Simulation summary

romarchite (tin monoxide), ultrathin sheet, layer number N = 1 by rev-vdW-DF2 -> ionization energy 5.60 eV; vs lab value: SnO (P4/nmm): ionisation energy 4.65 eV (film, p-type, measured in air, photoelectron spectroscopy in air)
cesium hexafluorogermanate (110) surface in Fm$\bar{3}$m, #225, 6.5-Å-thick slab by PBE -> ionization energy 7.93 eV
Al1 B1 N2 (11$\bar{2}$0) surface in P3m1, #156, 4.3-Å-thick slab by PBE -> ionization energy 4.92 eV
Mo1 S4 W1 in Pmmn, #59, ultrathin sheet, layer number N = 1 by r2SCAN+D3(BJ) -> ionization energy 6.02 eV
Hf1 S1 Se1 in P3m1, #156, ultrathin sheet, 4-layer-thick film by r2SCAN+rVV10 (remark: doubtful) -> ionization energy 5.91 eV
alpha-tin selenide, ultrathin sheet, 4-layer-thick film by rev-vdW-DF2 -> ionization energy 4.54 eV; vs lab value: SnSe (orthorhombic (GeS-type, Pnma)): ionisation energy 4.92 eV ((100) face, XPS secondary cut-off)
H4 K2 Pt1 (100) surface in I4/mmm, #139, 5.7-Å-thick slab by PBE0@PBE -> ionization energy 6.20 eV
orthorhombic MgGeN2 in Pna21, (100) surface, 5.6 Å film by HSE06@PBE -> ionization energy 5.81 eV
2H-silicon carbide (10$\bar{1}$0) surface in P6$_3$mc, #186, H-terminated 8.0 Å slab by WC -> ionization energy 4.95 eV
Cd1 Se2 Zn1 (11$\bar{2}$0) surface in P3m1, #156, 4.2-Å-thick slab by LDA -> ionization energy 6.05 eV
2H-tungsten disulfide in P6$_3$/mmc, #194, ultrathin sheet, layer number N = 1 by LDA -> ionization energy 5.95 eV; vs lab value: WS2 (R3m): ionisation energy 5.74 eV (film, 1 layer)
HZO (100) surface in P2$_1$, #4, 5.0-Å-thick slab by PBEsol -> ionization energy 7.24 eV